Benchmark for (C6H16O3N2)Cl2·H2O (P1)

Volume: experiment: 9.15 Å³/atom (100 K, diffraction) | calculated: r²SCAN+rVV10 8.8 Å³/atom